C54 titanium disilicide (space group Fddd) was studied in DFT (PBEsol), where its volume per atom equals 13.8 A^3/atom. As measured, it has a volume of 14.14 Å³/atom (diffraction).
Li6MnCl8 (space group Fm-3m) was studied in RPBE, where its volume per atom equals 20.1 A^3/atom.
Within DFT (PBE), In3Al2PSb4 (space group R3m) is found to have a volume per atom of 31.8 A^3/atom.
ordered Sr3Sn0.5Ge0.5O (space group Imm2) was studied in DFT (PBEsol), where its volume per atom equals 25.8 A^3/atom.
CuCd4As3 (space group P-6m2) (at 1 GPa) was studied in MACE-MPA-0 (machine-learned potential) (remark: doubtful: it relaxed to a cell whose proportions differ from the given one's by over 8%), where its volume per atom equals 23.2 A^3/atom.
Se3Cl2 (space group P21/c) was studied in PET-MAD-S 1.6+D3(BJ) (machine-learned potential), where its volume per atom equals 26.2 A^3/atom.
Ta2WRu9 (space group P4/mmm) (+0.5% biaxial strain in the (001) plane) was studied in SevenNet-0 (machine-learned potential), where its volume per atom equals 14.9 A^3/atom.
Within DFT (PBE), PbSnTe2 (space group P4/mmm) is found to have a volume per atom of 34.0 A^3/atom.
Within DFT (r2SCAN), ordered Hf0.75Ti0.25O2 (space group P2/m) (at 1.5 GPa) is found to have a volume per atom of 11.8 A^3/atom.
Within optB88-vdW, niobium monophosphide (space group P-6m2) is found to have a volume per atom of 16.3 A^3/atom.
Within DFT (PBE), Mg3Zn4O7 (space group R3m) (+1% biaxial strain in the (11-20) plane) is found to have a volume per atom of 12.5 A^3/atom.
Within DFT (PBEsol), MgBe4SSe4 (space group Imm2) is found to have a volume per atom of 17.9 A^3/atom.
Within PET-OMat-S+D3(BJ) (machine-learned potential), ZnCd3O4 (space group P-43m) (+1% biaxial strain in the (001) plane) is found to have a volume per atom of 15.5 A^3/atom.
eta-Cu2In (space group P63/mmc) was studied in PET-OMat-S (machine-learned potential), where its volume per atom equals 15.4 A^3/atom.
Within PET-OMAD-S+D3(BJ) (machine-learned potential), CuAu-ordered In0.5Ga0.5P (space group P-4m2) is found to have a volume per atom of 22.0 A^3/atom.
Within DFT (PBE), Ti2NbN3 (space group Immm) (-2% biaxial strain in the (100) plane) is found to have a volume per atom of 9.8 A^3/atom.